In3NP2(110) surface [Cmc21], 7.7 Å film; N12; E_vac − E_CBM 3.93 eV
Ni3Ge2 [R-3m]; r2SCAN+rVV10; cell volume per atom 12.8 Å³ per atom
NbWMo2Si2Ge6 [Imm2]; revTPSS (remark: doubtful: it includes the strain energy of another functional's geometry); ΔH_f -0.36 eV per atom
VCr2Mn [I4/mmm], Cd incorporated on the Mn sublattice (Cd_Mn), 1 in 8; HSE06; substitution energy 1.85 eV
ordered NbSnTe2.5S0.5Se [Cm]; r2SCAN+D3(BJ); average distance between each S atom and its closest neighbour 2.356 Å; average distance between each Te atom and its closest neighbour 2.802 Å
RhPt2Al4 [R-3m]; TM (remark: doubtful: it includes the strain energy of another functional's geometry); ΔH_f -0.96 eV per atom
BaCu2Al(10-10) surface [P63/mmc], 11.1 Å film; optPBE-vdW; calculated band gap 0.00 eV
Zr2Mo3Si4 [P21/c], neutral Si vacancy (V_Si) (next to 5 Mo, 1 Si and 3 Zr), 36-atom cell; r2SCAN; mean outward displacement of first-shell atoms from the defect site -0.022 Å; largest atomic shift in the host crystal 0.122 Å
Fe2RuIr8 [C2/m]; HSE06 (remark: not the ground state; doubtful: it includes the strain energy of another functional's geometry); energy relative to the composition-weighted average of Fe3Ir8 and Ru3Ir8 in their C2/m forms 10.96 meV per atom
Hf2Zn2Ga(100) surface [P4/mbm], 12.8 Å film; PBEsol; γ_surf 1.91 J/m2
Mg2Y3In [P-3m1]; optB88-vdW; N(E) within ~0.4 eV of E_F 0.877 states/eV per atom
ordered Cd0.6Zn0.4Te [I-4m2]; HISS; calculated band gap 2.01 eV [experiment: Cd0.6Zn0.4Te (alloy, F-43m): band gap 1.84 eV (film, 4.5 K, exciton photoluminescence plus binding energy)]
SrPb4Se4S [Immm]; PBEsol; cell volume per atom 28.1 Å³ per atom
TaSe2H [R3m], neutral Se vacancy (V_Se) (site 2 of 2), 28-atom cell, from the pure elements; r2SCAN+D3(BJ); formation energy E_f 2.81 eV
BaMg2As2O8 [R-3], W incorporated on the As sublattice (W_As), 1 in 8; PBEsol (remark: doubtful: the cell isn't fully relaxed); total spin moment per cell 0.333 μB; maximum spin magnetic moment on a single atom 0.128 μB
NbPdGa(110) surface [I4mm], 12.3 Å film; PBEsol; γ_surf 1.95 J/m2
ZrSnS4 [C2/c]; LDA; cell volume per atom 21.6 Å³ per atom
Sr5Bi2O2 [P4/mmm]; B1WC; calculated largest gap near E_F 1.352 eV; calculated highest occupied to lowest unoccupied eigenvalue gap 1.352 eV
Co6HfZr2Si6 [I4/mmm], Ni substituting for Co (site 2 of 2), 16.7% Ni; rVV10; N(E) within ~0.4 eV of E_F 0.602 states/eV per atom; DOS spin polarization near E_F 1.43 %; total spin moment per cell 0.850 μB; maximum spin magnetic moment on a single atom 0.550 μB
ordered Cs0.5Rb0.5CdSb0.5As0.5 [Imm2]; PBEsol+D3(BJ) (remark: doubtful: it includes the strain energy of another functional's geometry); energy relative to the composition-weighted average of CsRbCd2Sb2 and CsRbCd2As2 in their P4mm forms 10.97 meV per atom
TaTi4C5(001) surface [I4/m], 6.5 Å film; PBEsol; γ_surf 1.88 J/m2
WAl(111) surface [Fd-3m], 10.8 Å film; HSE06 (remark: doubtful: it includes the strain energy of another functional's geometry); γ_surf 2.31 J/m2
ZnGaNO [Pmc21]; HSE06; calculated direct band gap 2.668 eV
Mg23MnB8N24 [I4mm]; MS-PBEl; maximum spin magnetic moment on a single atom 4.242 μB